{"compound": "cubic perovskite AgMgF3", "space_group": "Pm-3m", "method": "PBE+D3(BJ)", "Poisson's ratio (Hill average)": 0.296, "longitudinal speed of sound in a polycrystal [km/s]": 5.194, "transverse speed of sound in a polycrystal [km/s]": 2.795, "elastic Debye temperature [K]": 403.2}
{"compound": "Ge2N2O", "space_group": "Cmc2_1", "method": "mBJ", "hole mass (harmonic mean over directions) [m_e]": 1.737}
{"compound": "TaW4Ru3", "space_group": "Cmmm", "system": "on the lattice of TaW4Mo3", "method": "revTPSS", "calculated band gap [eV]": 0.00}
{"compound": "1T-platinum(IV) sulfide", "method": "rev-vdW-DF2", "remark": "without LO-TO splitting", "highest zone-center phonon [cm⁻¹]": 326, "expt.": "PtS2 (P-3m1): highest zone-centre phonon = 343 cm⁻¹ (film, Raman)"}
{"compound": "MgCd2O3", "space_group": "P3m1", "system": "at 16 GPa", "method": "PBEsol", "volume [Å³ per atom]": 13.0}
{"compound": "PtPI", "system": "2D sheet, +1% biaxial strain in its plane", "method": "r2SCAN", "remark": "doubtful", "ionization energy [eV]": 4.62}
{"compound": "hexagonal NiSe", "space_group": "P63/mmc", "system": "at 2.5 GPa", "method": "PBEsol", "calculated band gap [eV]": 0.00}
{"compound": "Pb2CO3Br2", "space_group": "P4/mbm", "system": "at 5 GPa", "method": "r2SCAN", "lattice constant a [Å]": 8.114, "lattice constant c [Å]": 8.891, "density [g/cm³]": 7.197, "mean distance to the nearest neighbour [Å]": 1.999, "shortest distance from Br to its first shell of neighbours [Å]": 3.061, "longest distance from Br to its first shell of neighbours [Å]": 3.898, "expt.": "Pb2CO3Br2 (phase not stated) at ambient pressure: density = 6.55 g/cm³ (single crystal, 288 K, synthetic tetragonal crystals, specific gravity); Pb2CO3Br2 (phosgenite type, P4/mbm) at ambient pressure: a = 8.354, c = 9.074 Å"}